| Compound | Space group | Case | lab value | Theory | Remark | Result |
|---|---|---|---|---|---|---|
| tetragonal HgLiKSe2 | I-4m2, No. 119 | - | - | DFT-PBEsol | without LO-TO splitting | highest phonon wavenumber at q = 0 (without LO–TO splitting) 293 1/cm |
| In5Al2As4P3 | R3m | +2.25% shear strain between [1-100] and [0001] | - | PET-MAD-S 1.6 (machine-learned potential) | - | lowest zone-center optical phonon frequency (negative if imaginary) 28.42 1/cm |
| trigonal Al2CuNi2 | P3m1, No. 156 | - | - | DFT-PBEsol | - | V/N 13 Å³ per atom |
| In4PAsSb2 | I-42m | - | - | DFT-PBEsol | - | elastic stiffness c44 30.47 GPa; Poisson's ratio νH in the Hill approximation 0.297; empirically predicted hardness HV 3.571 GPa; longitudinal acoustic velocity (polycrystalline average) 3.860 km s⁻¹; transverse sound velocity vt of the polycrystalline aggregate 2.074 km s⁻¹; Debye temperature from elastic constants 220.6 K |
| triclinic ZrNa2Cs2S3Se | P1, No. 1 | - | - | DFT-PBEsol | without LO-TO splitting | highest phonon wavenumber at q = 0 (without LO–TO splitting) 383 1/cm |
| A15 triniobium germanide | Pm-3n, No. 223 | uniaxial strain ε = +1.5% along [110] | unstrained Nb3Ge (Pm-3n): volume 17.25 Å³/atom (diffraction) | TM | - | V/N 17 Å³ per atom |
| tetragonal CsN3 (caesium azide) | P4/mmm, No. 123 | - | CsN3 (I4/mcm): formation enthalpy -9.92 kJ/mol | PET-MAD-S 1.6 (machine-learned potential) | - | ΔHf -0.2 eV/atom |
| rhombohedral NiPdF6 | R-3, No. 148 | +2.25% [0001]/[11-20] shear strain | - | DFT (r2SCAN) | - | largest atomic spin magnetic moment 1.701 μB; energy difference ΔE with respect to the unstrained lattice 1.097 meV atom⁻¹; τ_shear 1.345 GPa |
| monoclinic Hg3MgS4 | C2/m, No. 12 | - | - | TM | doubtful: it includes the strain energy of another functional's geometry | ΔHf -0.4 eV/atom |
| LuAlCO | R-3m | - | - | RS-DDH | - | calculated VBM–CBM gap 1.3 eV |
| orthorhombic GaTi3B | Cmcm, No. 63 | - | - | hybrid DFT (HSE06) | - | ΔHf -0.5 eV/atom |
| hexagonal Ni5Mo | P-62m, No. 189 | - | - | DFT (r2SCAN) | - | cell length a 4.363 Å; lattice parameter c 4.068 Å; mass density 9.644 g/cm3; mean nearest-neighbour distance 2.489 Å |
| Ba2Ag2SeTeBr2 | P4mm | - | - | DFT-PBEsol | - | lowest zone-center optical phonon frequency (negative if imaginary) 19.39 1/cm |
| rhombohedral AgNO3 (silver(I) nitrate) | R-3c, No. 167 | - | - | mTASK | - | calculated Eg^dir 3.069 eV |
| trigonal AlRbAsH | P3m1, No. 156 | - | - | DFT-PBEsol | - | ΔHf -0.5 eV/atom |
| cubic AuSc5S8 | F-43m, No. 216 | in the Sc5AgS8 lattice | - | r²SCAN+SOC | - | calculated Eg^dir 1.092 eV |